monoclinic NiCuAl intermetallic (space group Cm) by DFT-PBE => a 10.72 Å, cell parameter along the b axis 2.730 Å, c lattice constant 5.202 Å, volumetric mass density 6.684 g cm⁻³, average nearest-neighbor distance ⟨dNN⟩ 2.483 Å, conventional unit cell angle β 103.3 deg
monoclinic NbGaS2Se2 (space group P2/m) by PBE+D3(BJ) => ΔEf -0.64 eV/atom
cubic vanadium(IV) carbide by MACE-MPA-0 (machine-learned potential) => vL (polycrystal) 10.28 km s⁻¹, transverse acoustic velocity vT in polycrystalline form 5.822 km s⁻¹, ΘD (elastic) 927.1 K
TlBi (space group Pm-3m) by SevenNet-0 (machine-learned potential) => average volume per atom 31.8 Å³/atom
tetragonal NbPtAl2 intermetallic (space group I-4m2) by DFT-PBEsol => density of states within about 0.2 eV of the Fermi energy 0.775 states/eV per atom, ⟨vF⟩ 3.276 10⁵ m/s
monoclinic lead mercury telluride Pb3Hg2Te5 (space group C2/m), +2.4% biaxial strain parallel to (100) by DFT-r2SCAN => density of states within about 0.2 eV of the Fermi energy 0.239 states/eV per atom
Ga2O3 (space group R-3), on the lattice of Al2O3 by HSE06@PBE => calculated minimum direct band gap 5.939 eV; vs lab value: unstrained Ga2O3 (β, C2/m): smallest direct gap 4.9 eV (ARPES)
hexagonal yttrium ruthenium boride YRuB (space group P-62m), in the ScRuB lattice by DFT-r2SCAN (remark: doubtful) => density of states within about 0.2 eV of the Fermi energy 0.656 states/eV per atom
monoclinic Pt2PdTiSi3Ge (space group Pm), uniaxial [001] strain of -1.5% by DFT-PBEsol => calculated VBM–CBM gap 0.00 eV
rhombohedral Fe2Co2Pt intermetallic (space group R3m) by DFT-PBEsol => ΔEf 0.07 eV/atom
InGaAlSb3 (space group Cm) by PET-MAD-S 1.6 (machine-learned potential) => average volume per atom 31.0 Å³/atom
RuO2 (space group P42/mnm), -1% uniaxial strain along [001] by DFT-PBEsol => frequency of the lowest Γ-point optical mode (negative values denote imaginary frequencies) 174.9 1/cm
trigonal elemental selenium (space group P3221), +1.6% biaxial strain parallel to (0001) by PBE+D3(BJ) (remark: doubtful) => average electronic part of the relative permittivity 18.76, polarization-averaged long-wavelength refractive index 4.332; vs lab value: unstrained Se (trigonal, P3121): electronic permittivity 12 (along c, far-infrared reflectivity), refractive index 2.737 (single crystal, at 1150 nm, in the basal plane, 296 K)
TbTe2 (space group P4/nmm), +0.75% biaxial strain in the (001) plane by DFT-PBEsol => ε⊥ (normal to the (001) plane) -0.494 %
monoclinic scandium aluminum oxide ScAl3O6 (space group Cm), +3.6% biaxial strain parallel to (100) by PBE0 => calculated VBM–CBM gap 6.64 eV
EuSr2WO6 (space group P21/c) by PBE+U => largest local magnetic moment (spin contribution) 6.700 Bohr magnetons
orthorhombic ordered CdS0.25Se0.75 (space group Pmmm) by MACE-MPA-0 (machine-learned potential) => G_VRH 27.41 GPa, Young's modulus (Voigt–Reuss–Hill average) 71.37 GPa
orthorhombic ordered Ge0.25Si0.75O2 (space group Cmmm), -0.8% biaxial strain parallel to (001) by DFT-PBEsol => reciprocal of the direction-averaged inverse hole effective mass 1.210 m_e, elastic strain energy 1.879 meV atom⁻¹, avg. in-plane stress (+ = tension) -4.095 GPa
cubic Sb (elemental antimony) (space group Im-3m) by MACE-MPA-0 (machine-learned potential) => G_VRH 11.74 GPa, Young's modulus (Voigt–Reuss–Hill average) 33.21 GPa, Poisson's ratio (Voigt–Reuss–Hill average) 0.414, vL (polycrystal) 3.259 km s⁻¹, transverse acoustic velocity vT in polycrystalline form 1.248 km s⁻¹, ΘD (elastic) 140.8 K; vs lab value: Sb (R-3m): Young's modulus 77.9 GPa (as-cast), Poisson's ratio 0.33 (293 K), longitudinal speed of sound 3.4 km/s (solid, probably near melting point), transverse speed of sound 1800 m/s (295 K), Debye temperature 207 K (0 K, calorimetric, low-temperature limit); Sb (trigonal, R-3m): shear modulus 20 GPa
neighborite (sodium magnesium trifluoride) by r2SCAN+D4 => calculated minimum direct band gap 8.046 eV
LiAg6Cd (space group P4/mmm) by PET-OMat-S (machine-learned potential) => bulk elastic modulus 71 GPa
monoclinic ordered Zr0.5Ti0.5O2 (space group C2/m), -0.5% biaxial strain parallel to (001) by DFT-PBEsol => calculated minimum direct band gap 2.852 eV; vs lab value: unstrained Zr0.5Ti0.5O2 (alloy, Pbcn): band gap 3.65 eV (diffuse reflectance at room temperature)
rhombohedral Co3SeSn2O (space group R3m) by RPBE => magnetic moment per atom 0.14 μB/atom
tetragonal hafnium vanadium titanium oxide HfVTi2O8 (space group P422) by BLYP => largest local magnetic moment (spin contribution) 1.030 Bohr magnetons
Ta3SiGe4 (space group P-43m) by MACE-MPA-0 (machine-learned potential) => frequency of the lowest Γ-point optical mode (negative values denote imaginary frequencies) -66.54 1/cm
monoclinic vanadium indium oxide V4InO10 (space group C2/m) by PBE+U => a 11.76 Å, cell parameter along the b axis 3.707 Å, c lattice constant 9.919 Å, conventional unit cell angle β 100.9 deg
zinc-blende GeC (space group F-43m), -1% biaxial strain in the (001) plane by DFT-PBEsol => frequency of the lowest Γ-point optical mode (negative values denote imaginary frequencies) 669.3 1/cm, average electronic part of the relative permittivity 7.872, polarization-averaged long-wavelength refractive index 2.806, birefringence (ne − no) 0.027
hexagonal ordered Sn0.5Si0.5C (space group P63mc), -2.4% biaxial strain parallel to (0001) by DFT-PBE => frequency of the lowest Γ-point optical mode (negative values denote imaginary frequencies) 81.65 1/cm
cubic Laves phase Pd2Ca, pressurized to 6 GPa by SevenNet-l3i5 (machine-learned potential) => frequency of the lowest Γ-point optical mode (negative values denote imaginary frequencies) 63.98 1/cm
hexagonal niobium tungsten molybdenum selenide NbWMo2Se8 (space group P-6m2) by rev-vdW-DF2 => average volume per atom 20.9 Å³/atom
trigonal YScO3 (yttrium orthoscandate) (space group P3m1) by SCAN => calculated minimum direct band gap 4.576 eV
Au2Si (space group P63/mmc) by DFT-PBEsol => ΔEf 0.16 eV/atom